| Formula | Symmetry | Case | Theory | Remark | Result | lab value |
|---|---|---|---|---|---|---|
| YInAlN3 | P2_1 | +1.2% shear strain between [100] and [010] | DFT (PBEsol) | - | conduction-band effective mass 0.37 mₑ | - |
| rutile HfO2 | - | +2.4% biaxial strain in the (001) plane | MACE-MPA-0 (machine-learned potential) | - | mean atomic volume 13.2 Å^3/atom | unstrained HfO2 (P21/c): volume = 11.53 Å³/atom (diffraction) |
| Sr2NbRuO6 | P4/mcc | - | DFT-LDA | - | ΔE_f -2.94 eV/atom | - |
| NaCrSe2 | R-3m | +1.5% uniaxial strain along [1-100], other dimensions held | DFT-LDA | doubtful | harmonic average of the effective mass of holes over crystal directions 2.782 mₑ | - |
| MoB2 | P6_3/mmc | +1.5% biaxial strain in the (11-20) plane | DFT (PBEsol) | - | calculated energy gap 0.00 eV | unstrained MoB2 (phase not stated): band gap = 0 eV (a metal, no gap) |
| Ga3AlP3As | R3m | - | PET-OMAD-S+D3(BJ) (machine-learned potential) | - | mean atomic volume 20.2 Å^3/atom | - |
| SnCuO2 | P4mm | - | r2SCAN+D3(BJ) | - | theoretical density 5.611 g/cm^3; nearest-neighbor distance averaged over all atoms 2.003 angstrom; cell parameter a 3.788 angstrom; length of lattice vector c 4.418 angstrom; average of the 4 shortest interatomic distances from the Cu site 1.928 angstrom | - |
| CoZnAl | F-43m | - | DFT (PBEsol) | - | theoretical density 5.807 g/cm^3; nearest-neighbor distance averaged over all atoms 2.413 angstrom; cell parameter a 5.573 angstrom; average of the 8 shortest interatomic distances from the Co site 2.413 angstrom | - |
| GaNO4 | P3_221 | - | SevenNet-l3i5 (machine-learned potential) | - | frequency of the lowest Γ-point optical mode (negative values denote imaginary frequencies) 64.36 cm^-1 | - |
| CuSnAlAs2 | Pmmm | - | SevenNet-l3i5 (machine-learned potential) | - | frequency of the lowest Γ-point optical mode (negative values denote imaginary frequencies) -55.01 cm^-1 | - |
| CsNa2FeO3 | Pmmn | - | PBE+U | - | cell parameter a 6.248 angstrom; lattice constant b 6.576 angstrom; length of lattice vector c 6.278 angstrom | - |
| In2GaAl2As5 | R3m | - | PET-MAD-S 1.6 (machine-learned potential) | - | frequency of the lowest Γ-point optical mode (negative values denote imaginary frequencies) 36.26 cm^-1 | - |
| TiNb | I4_1/amd | - | DFT (PBE) | - | average DOS within approximately ±0.4 eV of the Fermi level 1.601 states/eV per atom | - |
| TlBi | Pm-3m | - | r2SCAN meta-GGA | - | average DOS within approximately ±0.2 eV of the Fermi level 0.593 states/eV per atom | - |
| hexagonal Ta5Si3 | P6_3/mcm | +2% biaxial strain in the (0001) plane, other dimensions held | DFT (PBEsol) | - | average DOS within approximately ±0.4 eV of the Fermi level 0.666 states/eV per atom | - |
| zinc-blende CdS | F-43m | at 4 GPa | GW (G₀W₀@PBE) | - | calculated energy gap 2.30 eV | CdS (sphalerite, F-43m) at ambient pressure: band gap = 2.42 eV (298 K) |
| MoGeSi | I4mm | +1.6% biaxial strain in the (001) plane | SCAN | doubtful | average DOS within approximately ±0.2 eV of the Fermi level 0.069 states/eV per atom | - |
| CoNi3Si2 | P2_1/m | - | DFT (PBEsol) | - | shortest Si nearest-neighbour distance 2.275 angstrom; first-shell Si bond distance (max.) 2.725 angstrom | - |
| B4N3P | Pmm2 | - | PBE+D4 | - | harmonic average of the effective mass of holes over crystal directions 0.449 mₑ | - |
| ZrTi7Si8 | Pmmm | - | DFT-LDA | - | average DOS within approximately ±0.4 eV of the Fermi level 0.581 states/eV per atom | - |
| WTiSi2 | Pmc21 | -2% uniaxial strain along [001] | MACE-MPA-0 (machine-learned potential) | doubtful: it relaxed to a cell whose proportions differ from the given one's by over 8% | energy relative to the unstrained structure 2.235 meV/atom; uniaxial stress σ (positive in tension) -2.563 GPa | - |
| Ti2TaWAl8 | Imm2 | +1.5% uniaxial strain along [100] | DFT (PBE) | - | calculated energy gap 0.00 eV | - |
| Ti2TaRu3 | P4/mmm | - | DFT (PBE) | - | average DOS within approximately ±0.2 eV of the Fermi level 0.515 states/eV per atom | - |
| Ge2SbGaS5 | P3m1 | - | LAK | doubtful: it includes the strain energy of another functional's geometry | ΔE_f -0.25 eV/atom | - |